Computed values

Crystal; Symmetry; Case; Functional; Result; experiment
NaBS2; R-3c; -; the study of doping limits (r2SCAN, against HSE06's band edges); n-type Fermi-level pinning position below the conduction band edge 1.25 eV; -
(01-18)-oriented rhombohedral Ca3MgTe4 surface; #166; -; DFT-r2SCAN; surface energy 0.32 J/m^2; -
tetragonal Tl2PbSiTe4; #121; -; r2SCAN+rVV10; "theoretical density 7.24 g/cc; energy relative to the most stable decomposition products 23 meV per atom; cohesive energy 3.13 eV per atom"; -
ε-InSe; P-6m2; -; DFT-r2SCAN; electronic part of the relative permittivity at the r²SCAN level 7.23; InSe (R3m): electronic permittivity = 7.4 (in the basal plane)
orthorhombic Bi2Se2S; #62; Cl-on-S substitution (Cl_S); the study of a defect (r2SCAN+rVV10, against HSE06's band edges); formation energy of the defect with the Fermi level at mid-gap, under growth conditions that favour it -0.26 eV; -
triclinic WO3; -; Ni at an interstitial site (Ni_i); the study of a defect (r2SCAN, against HSE06's band edges); "formation energy of the defect with the Fermi level at mid-gap, under growth conditions that favour it -1.29 eV; formation energy of the interstitial with the Fermi level at midgap, referenced to the pure element -1.69 eV"; -
(011)-oriented triclinic PbMg8Hg3Se12 surface; #1; -; DFT-r2SCAN; surface energy 0.46 J/m^2; -
orthorhombic Cu3TaSe2S2; #35; -; HSE06+D3; "computed minimum vertical gap between the valence and conduction bands 3.11 eV; computed electronic band gap Eg with SOC included 2.53 eV; theoretical density 5.94 g/cc; energy relative to the most stable decomposition products 0 meV per atom"; -
monoclinic LiSb2(PO4)3; #14; -; r2SCAN+rVV10; "theoretical density 3.90 g/cc; energy relative to the most stable decomposition products 30 meV per atom; cohesive energy 5.02 eV per atom"; -
tetragonal Be2GeSiP4; #82; -; r2SCAN+rVV10; "theoretical density 2.97 g/cc; energy relative to the most stable decomposition products 0 meV per atom; cohesive energy 4.25 eV per atom"; -
trigonal Sc2CoCuSn2; #156; -; DFT-r2SCAN; ΔHf -0.50 eV per atom; -
monoclinic NaSi; #15; -; DFT-r2SCAN; computed minimum vertical gap between the valence and conduction bands 1.61 eV; -
rhombohedral CaNiPd3O8; #166; -; DFT-r2SCAN; "shear modulus G 46 GPa; modulus of elasticity 117 GPa"; -
orthorhombic HfPdGe; #62; -; DFT-r2SCAN; "shear modulus G 83 GPa; modulus of elasticity 214 GPa"; -
Bi6VO12; R-3; -; DFT-r2SCAN; V/N 14.7 Å³/atom; -
PbSn; F-43m; (110) surface; r2SCAN+rVV10; vacuum work function 4.13 eV; -